Simulation summary

Q: What does hybrid DFT (HSE06) give for trigonal K2TeO3 (P-3)?
A: The computed E_g (direct) is 4.98 eV.

Q: What does LDA against the same mixture give for Ba2BC2N2(CN) (Cm) (compare: mixture)?
A: The LDA energy relative to the mixture of competing phases is 449 meV atom⁻¹.

Q: What does r²SCAN+rVV10 give for Pd3Si4Br22 (P-1)?
A: The theoretical density is 3.83 g cm⁻³, the energy relative to competing phases is 40 meV atom⁻¹ and the cohesive energy of the solid is 2.94 eV atom⁻¹.

Q: What does r²SCAN+U give for Mg2VO4 (I41/amd) (remark: the magnetic order is undecided)?
A: The maximum local magnetic moment is 0.76 Bohr magnetons, the spontaneous magnetization is 0.16 T and the FM stabilisation energy against the most favourable competing order is 0.0 meV per magnetic atom.

Task: estimate the DFT (PBE) result for orthorhombic SmTmO2Cl2 (Pmma) (remark: 4f levels left out).
Answer: computed VBM–CBM gap 5.1 eV

Q: What does r²SCAN+U+rVV10 give for PdCrCl6 (C2) (remark: the magnetic order is undecided)?
A: The FM stabilisation energy against the most favourable competing order is 0.0 meV per magnetic atom.

Task: estimate the DFT (r2SCAN) result for ScPdCuGa (F-43m).
Answer: net spin moment 0.0 μB per atom

Measurements on CuF2 (P21/c) find an ordered moment of 0.75 μB (for Cu, at 1.9 K, by neutron diffraction, on a powder).
Q: What does hybrid DFT (HSE06) give for monoclinic CuF2?
A: The maximum local magnetic moment is 0.82 Bohr magnetons, the spontaneous magnetization is 0.00 T and the FM stabilisation energy against the most favourable competing order is -18 meV per magnetic atom.

As measured, TlMnF4 (phase not stated) has an ordered moment of 3.13 μB (for Mn, 1.34 K, neutron powder diffraction).
Q: What does r²SCAN+U give for monoclinic TlMnF4 (C2/c) (remark: the magnetic order is undecided)?
A: The maximum local magnetic moment is 3.29 Bohr magnetons, the spontaneous magnetization is 0.51 T and the FM stabilisation energy against the most favourable competing order is 0.0 meV per magnetic atom.

Q: What does DFT (r2SCAN) give for tetragonal Er2Ti2ReSi3 (I4/m) (remark: 4f moments left out)?
A: The maximum local magnetic moment is 0.92 Bohr magnetons, the spontaneous magnetization is 0.00 T, the modulus of the electron spin polarization P(E_F) is 0.0 % and the FM stabilisation energy against the most favourable competing order is -27.7 meV per magnetic atom.

Q: What does r²SCAN+rVV10 give for CsRbMn2H6 (Fm-3m)?
A: The net spin moment is 0.0 μB per atom.

Task: estimate the DFT (r2SCAN) result for tetragonal ThMnRhP2 (P4_2/mmc).
Answer: theoretical density 8.78 g cm⁻³, energy relative to competing phases 81 meV atom⁻¹, cohesive energy of the solid 5.34 eV atom⁻¹ and electronic density of states at the Fermi level N(E_F) 0.53 per eV per atom

When MnGa2Se4 (I-4) is measured, the volume is 24.76 Å³/atom (diffraction).
Q: What does DFT (r2SCAN) give for MnGa2Se4 (I-4)?
A: The mean atomic volume is 25 Å3/atom.

Q: What does DFT (r2SCAN) give for FeAu(CN)3 (P21/m)?
A: The maximum local magnetic moment is 3.31 Bohr magnetons, the spontaneous magnetization is 0.00 T and the FM stabilisation energy against the most favourable competing order is -53 meV per magnetic atom.

Task: estimate the hybrid DFT (HSE06) result for Ca3B2N4 (C2/m).
Answer: computed E_g (direct) 3.72 eV

Q: What does DFT (PBE) give for trigonal Ni3Zn2Al (P-3m1)?
A: The theoretical density is 7.64 g cm⁻³, the energy relative to competing phases is 8 meV atom⁻¹, the cohesive energy of the solid is 3.70 eV atom⁻¹ and the electronic density of states at the Fermi level N(E_F) is 0.57 per eV per atom.